DFT (PBEsol) predicts that InGaAlSb3 (Pmm2, no. 25) has a volume of 30.8 Å³ per atom. SevenNet-0+D3(BJ) (machine-learned potential) gives La2YTaO7 (Cmmm) a volume of 14.7 Å³ per atom. CHGNet 0.3.0 (machine-learned potential) gives Pt5NiSi3 (Amm2, no. 38) ((001) biaxial strain, ε = -3%) (remark: doubtful: it relaxed to a cell whose proportions differ from the given one's by over 8%) a volume of 14.7 Å³ per atom. DFT (PBEsol) gives CsCl-type AlIr a volume of 13.4 Å³ per atom. DFT (PBEsol) gives PtCu2Al2 (R3m, no. 160) a volume of 13.7 Å³ per atom. GFN1-xTB (tight binding) gives In2Ga3AlP6 (Cm, no. 8) (-1.5% [010] uniaxial strain) a volume of 23.1 Å³ per atom. SevenNet-0 (machine-learned potential) gives Cs2CdSnBr5Cl (Amm2) (at 4 GPa) a volume of 32.7 Å³ per atom. MACE-MPA-0 (machine-learned potential) gives CuZnO2 (P-6m2, no. 187) a volume of 11.4 Å³ per atom. DFT (PBEsol) gives Na3PAs2Cl2 (Fmm2, no. 42) a volume of 23.5 Å³ per atom. DFT (PBE) gives CoFe2O4 (F-43m, no. 216) a volume of 10.5 Å³ per atom. PET-OMAD-S (machine-learned potential) predicts that ordered Ga0.5Al0.5As (P-4m2, no. 115) ((001) biaxial strain, ε = -3%) has a volume of 22.1 Å³ per atom. DFT (PBE) gives HfWMo2N4 (P2/m, no. 10) a volume of 10.5 Å³ per atom. DFT-LDA gives ordered InSe0.75S0.25 (Pm-3m, no. 221) a volume of 23.4 Å³ per atom. AM05 predicts that ordered Ge0.25Si0.75 (P-4m2, no. 115) has a volume of 21.0 Å³ per atom. DFT-LDA gives LaRh2Ge2 (I4/mmm, no. 139) a volume of 17.9 Å³ per atom. DFT (PBE) predicts that ordered Mg0.5Zn0.5Se (P3m1, no. 156) (+2.25% [11-20] uniaxial strain) has a volume of 25.5 Å³ per atom. Experiment gives MoAl5 (R-3c) a volume of 15.47 Å³/atom (diffraction). PET-OMat-S (machine-learned potential) predicts that MoAl5 (R-3c) has a volume of 15.4 Å³ per atom. In the lab, MoN (P63mc) shows a volume of 10.01 Å³/atom (diffraction). MACE-MPA-0 (machine-learned potential) predicts that MoN (P-62m) has a volume of 10.9 Å³ per atom. PBEsol+U predicts that Li6ZnO4 (P42/nmc, no. 137) has a volume of 9.1 Å³ per atom. In experiments on unstrained TiO2 (P42/mnm), the volume is 10.38 Å³/atom (diffraction). GFN1-xTB (tight binding) gives TiO2(B) (C2/m) (+2% uniaxial strain along [010]) a volume of 10.7 Å³ per atom. PET-OMAD-S+D3(BJ) (machine-learned potential) predicts that ordered InP0.25Sb0.75 (Cm, no. 8) ((010) biaxial strain, ε = +2.4%) has a volume of 31.8 Å³ per atom. r2SCAN meta-GGA gives Ba2PbTi3O9 (P-3m1, no. 164) a volume of 12.6 Å³ per atom. SevenNet-0 (machine-learned potential) gives Ca3ZnCu2O6 (P2/m, no. 10) a volume of 12.2 Å³ per atom. PET-OMAD-S (machine-learned potential) gives Nb4CN2 (I4/mmm, no. 139) ((001) biaxial strain, ε = -1.5%) a volume of 11.7 Å³ per atom. BLYP predicts that TaNbCN (P4/mmm, no. 123) ((100) biaxial strain, ε = -2.4%) has a volume of 11.2 Å³ per atom. DFT (PBE) gives Sr2Au3Sb3O8 (R32, no. 155) a volume of 15.8 Å³ per atom. PET-OMat-S (machine-learned potential) gives Li3NiC4 (Immm, no. 71) a volume of 10.1 Å³ per atom. r2SCAN meta-GGA gives BaTaO3 (Pm-3m, no. 221) a volume of 13.7 Å³ per atom. PET-MAD-S 1.6 (machine-learned potential) gives Mg3CdS3Se (Amm2, no. 38) a volume of 24.2 Å³ per atom. PW91 gives SrAl2HfO6 (P4/mmm, no. 123) a volume of 10.3 Å³ per atom. MACE-MPA-0 (machine-learned potential) gives In3GaTe4 (I422) (at 1 GPa) a volume of 31.2 Å³ per atom. DFT (PBE) predicts that C15b HfNi5 has a volume of 12.4 Å³ per atom.